DFT results

In the lab, BiFeO3 (R3c) shows an ordered moment of 3.9 μB (for Fe, give or take 0.2, including the spin that spreads onto neighbouring oxygen, at 5 K, by inelastic neutron scattering, on a single crystal). At the PBEsol level, rhombohedral BiFeO3 (R3c, #161) (-4.5% biaxial strain parallel to (0001)) (remark: not the ground state) shows a DOS within ~0.2 eV of E_F of 0.556 states/eV per atom, a spin polarisation of the electronic states near the Fermi level of -61.90 % and a maximum local spin moment of 2.829 μB.
According to PBEsol+U, Pb2HfTiO6 (Imm2, #44) has a direction-averaged hole mass m_h (harmonic mean) of 0.498 m₀.
Experimentally, Al0.5Ga1.5O3 (alloy, monoclinic beta, C2/m) has a band gap of 5.15 eV (film, XPS energy loss onset). According to LDA, Ga3AlO6 (R3, #146) (+2% biaxial strain in (0001), no Poisson relaxation) has a calculated electronic band gap of 2.94 eV.
At the LDA level, YAu2Cd (Fm-3m, #225) shows a calculated electronic band gap of 0.00 eV.
According to PBEsol, SnSi7 (P-43m, #215) has a V/N of 21.6 Å3/atom.
According to MS2, RuRhAl2 (Fm-3m, #225) (lattice fixed to that of RuCoAl2) has a DOS within ~0.2 eV of E_F of 0.232 states/eV per atom and a mean carrier speed at the Fermi energy of 9.556 10⁵ m/s.
In the lab, unstrained Si3N4 (P63/m) shows a volume of 10.39 Å³/atom (200 K, diffraction). At the CHGNet 0.3.0 (machine-learned potential) level, β-Si3N4 (P63/m, #176) (+3.6% [1-100] uniaxial strain) shows a V/N of 10.8 Å3/atom.
At the HSE06@PBE level, a freestanding sheet of Ga2SeS (remark: doubtful) shows an E_vac − E_VBM of 6.43 eV.
According to MACE-MPA-0 (machine-learned potential), CaMgZr2P4 (P4/mmm, #123) has a V/N of 19.7 Å3/atom.
At the PBEsol level, CuAsF4 (Cmmm, #65) (pressure: 3 GPa) (remark: doubtful) shows a DOS within ~0.2 eV of E_F of 0.453 states/eV per atom.
At the PBEsol level, SrCuOTe (Cmcm, #63) shows a DOS within ~0.2 eV of E_F of 0.523 states/eV per atom.
At the PBEsol level, FeCoPtNi (Pmmm, #47) shows an a-axis length of 3.589 angstrom, a unit cell dimension b of 3.617 angstrom, a c-axis lattice parameter of 3.696 angstrom, a D_calc of 12.76 g/cm³, an avg. NN distance r_NN of 2.548 angstrom and a min. Pt–1NN distance of 2.548 angstrom.